DFT results

GaAl2As3 in I-4m2, under uniaxial strain of +2% in the [001] direction, other dimensions fixed by DFT-PBEsol → conduction-band effective mass 0.08 m₀
Si3N4 in P6_3/m, 15 GPa, relaxed from the P63 structure by GFN1-xTB (tight binding) → volume per atom 10.6 Å³/atom [experiment: Si3N4 (P63/m) at ambient pressure: volume 10.42 Å³/atom (diffraction)]
V3MoSe6Te2 in Pm, on the lattice of W3MoSe6Te2 by rev-vdW-DF2 → DOS near E_F (about ±0.4 eV) 0.570 states/eV per atom, electron spin polarization in an energy window around E_F -11.17 %, maximum spin magnetic moment on a single atom 0.839 μB
PtS2 in P-3m1, -1.6% uniaxial strain along [1-100] by PET-MAD-S 1.6+D3(BJ) (machine-learned potential) (remark: doubtful: it relaxed to a cell whose proportions differ from the given one's by over 8%) → strain energy 1.791 meV/atom, axial stress under uniaxial loading (tensile positive) -1.948 GPa
KLaTi2O6 in P4/mmm, +1.5% equibiaxial strain in (100) by DFT (LDA) (remark: doubtful) → conduction-band effective mass 0.59 m₀
CdP2O6 in C2/c by DFT-PBE → volume per atom 13.6 Å³/atom [experiment: CdP2O6 (Pbca): volume 12.86 Å³/atom (diffraction)]
ordered W0.5Mo0.5 in Imma by DFT-PBE → cell parameter a 3.172 Å, unit-cell parameter b 4.490 Å, c-axis lattice parameter 8.980 Å, crystallographic density D_x 14.53 g cm⁻³, nearest-neighbor distance averaged over all atoms 2.748 Å
PbSi2N4 in P2_1/m by optB88-vdW → conduction-band effective mass 0.42 m₀
MnMoN2 in P-6m2, -1% biaxial strain in the (11-20) plane by DFT-PBEsol → calculated energy gap 0.00 eV
Cd4SSe2Te in Cm, uniaxial [010] strain of -1% by DFT-PBE → volume per atom 29.9 Å³/atom
ordered W0.5Mo0.5O3 in Pmc2_1 by rVV10 → maximum first-shell bond length around molybdenum 2.133 Å
H4NF phase I, -0.5% equibiaxial strain in (0001) by HSE06@PBE → calculated energy gap 8.16 eV
ferroelectric LiTaO3 in R3c, -1.2% equibiaxial strain in (0001) by PBEsol0 → calculated smallest direct gap 6.116 eV [experiment: unstrained LiTaO3 (R3c): smallest direct gap 4.9 eV (298 K)]
HfSe2 in P-3m1, in the HfS2 lattice by PBE+D3(BJ) → DOS near E_F (about ±0.2 eV) 0.115 states/eV per atom
LuCoGe2O7 in Cmme by PBE+U → maximum spin magnetic moment on a single atom 1.960 μB
LiCuFeF6 in P4_2nm by PBE+U → volume per atom 11.4 Å³/atom
Sr2SnTiO6 in I4/m, -0.5% equibiaxial strain in (100) by DFT-PBEsol → volume per atom 12.4 Å³/atom
ScGaO3 in R32, +2% equibiaxial strain in (0001) by DFT-PBE → strain energy 9.313 meV/atom, average in-plane normal stress (+ tensile, − compressive) 6.859 GPa
YScAlN3 in C2/m, at 3 gigapascals by DFT-PBE → calculated energy gap 0.35 eV
ordered Sn0.5Ge0.5Te in P4/mmm, +3% equibiaxial strain in (001) by DFT-PBE → strain energy 18.85 meV/atom, average in-plane normal stress (+ tensile, − compressive) 3.194 GPa
Ta3Co2NiSi3 in P3m1 by DFT-PBE → formation energy per atom -0.33 eV per atom
ScTi3N4 in Pm-3m, +1% equibiaxial strain in (001) by GFN1-xTB (tight binding) → volume per atom 9.4 Å³/atom
InGaPSb in R3m by DFT-PBE → min. optical phonon freq. at Γ (imag. as negative) 49.07 cm-1
LaGaO3 in Imma by DFT (LDA) → calculated energy gap 3.40 eV [experiment: LaGaO3 (orthorhombic perovskite, Pnma): band gap 4.4 eV]
BaSi6N8 in Imm2, [001], [010] shear strain component = +5.4% by DFT (r2SCAN) → conduction-band effective mass 1.08 m₀
CuBi in Fm-3m by DFT-PBEsol → cell parameter a 5.523 Å, crystallographic density D_x 10.74 g cm⁻³, nearest-neighbor distance averaged over all atoms 2.761 Å
Li3MnNi2O6 in C2/m by PBE+U → volume per atom 8.9 Å³/atom
ordered Ge0.125Si0.875 in Pm by GFN1-xTB (tight binding) → volume per atom 22.3 Å³/atom
ZnO in F-43m by HSE06@PBE → calculated energy gap 2.54 eV [experiment: band gap 3.27 eV (zinc blende)]
tetragonal SrTiO3 in I4/mcm, -1% biaxial strain in the (001) plane by AM05+U → strain energy 2.656 meV/atom, average in-plane normal stress (+ tensile, − compressive) -3.302 GPa
MgIn3 in Pm-3m by MACE-MPA-0 (machine-learned potential) → min. optical phonon freq. at Γ (imag. as negative) 62.93 cm-1
ordered Ge0.5Sn0.5O in P4mm by rVV10 (remark: without LO-TO splitting) → highest Γ-point phonon frequency 443 cm-1